DFT results

TiNi2Zn2SiO8 in Imm2 | GGA-PBEsol | mean electron mass: 1.87 electron masses
MoSeTe in R3m | GGA-PBEsol | mean electron mass: 0.53 electron masses
SnGeSi6O16 in C2 | GGA-PBEsol | mean electron mass: 0.88 electron masses
SnSi3O8 in C2/m | GGA-PBE | mean electron mass: 0.35 electron masses
HfSi2GeO8 in P-1 | GGA-PBE | mean electron mass: 0.47 electron masses
SiGeCO6 in P2 | GGA-PBEsol | mean electron mass: 0.67 electron masses
Mg4Se3Te in Cm | DFT-LDA | mean electron mass: 0.19 electron masses
RbCs5O2Br2 in I4/mmm | GGA-PBE (remark: doubtful: the gap is so narrow that the bands may be inverted) | mean electron mass: 0.34 electron masses
Ga3InY2N6 in P31m | rev-vdW-DF2 | mean electron mass: 0.16 electron masses
CdGa2S4 in C2 | GGA-PBEsol | mean electron mass: 0.21 electron masses [experimental value: CdGa2S4 (I-4): electron mass = 0.19 m_e (single crystal, in the basal plane, 10 K, analysis of measured exciton spectra)]
Pb5S4Se in R-3m | GGA-PBE (remark: doubtful) | mean electron mass: 0.12 electron masses
Sn4Se5S3 in P1 | DFT-LDA | mean electron mass: 0.17 electron masses
InScN2 in C2/m | GGA-PBE | mean electron mass: 0.59 electron masses
arsenic tritelluride in C2/m, free-standing 2D crystal, 3-layer | PBEsol+D3 | mean electron mass: 0.07 electron masses
arsenic selenide in C2/m | GLLB-SC | mean electron mass: 0.22 electron masses [experimental value: As2Se3 (phase not stated): electron mass = 0.36 m_e]
Sn4PbSrBa2O12 in I4/mmm | GGA-PBEsol | mean electron mass: 0.20 electron masses
GaSe in P-6m2, sheet, 2 layers | PBE+D3(BJ) | mean electron mass: 0.14 electron masses
cadmium chloride in R-3m, free-standing 2D crystal, 1 ML | PBE+D3(BJ) | mean electron mass: 0.47 electron masses
MgPbSSe in R3m | GGA-PBE | mean electron mass: 0.29 electron masses
ZrHf4Se10 in C2/m, free-standing 2D crystal, 2-layer | rev-vdW-DF2 (remark: doubtful) | mean electron mass: 0.35 electron masses
sulvanite VCu3S4 in P-43m | BLYP (remark: doubtful) | mean electron mass: 1.98 electron masses
bismuth telluride in R-3m, free-standing 2D crystal, 2-layer | r2SCAN+rVV10 | mean electron mass: 0.10 electron masses
CdMg4ZnO6 in P1 | PBE+D3 | mean electron mass: 0.29 electron masses
thorium tritelluride in P2_1/m, free-standing 2D crystal, 1 ML | r2SCAN+D3(BJ) (remark: doubtful) | mean electron mass: 0.27 electron masses
SnGeSi4 in Imm2 | GLLB-SC (remark: doubtful) | mean electron mass: 0.27 electron masses
LaOBiSe2, free-standing 2D crystal | GGA-PBE | mean electron mass: 0.14 electron masses
Sn3TiMg2O10 in Cm | DFT-LDA | mean electron mass: 0.46 electron masses
TiZrSrBaO6 in F-43m | DFT-LDA | mean electron mass: 0.55 electron masses
NaLiVBiO6 in R3 | revPBE (remark: doubtful) | mean electron mass: 0.76 electron masses
WMoTe4 in Cm | r2SCAN+D3(BJ) (remark: doubtful) | mean electron mass: 0.54 electron masses
GaIn2Al2P5 in Pm | r2SCAN+D3(BJ)-ATM | mean electron mass: 0.17 electron masses
alpha-vanadium(V) oxide in Pmmn | r2SCAN+rVV10 | mean electron mass: 2.68 electron masses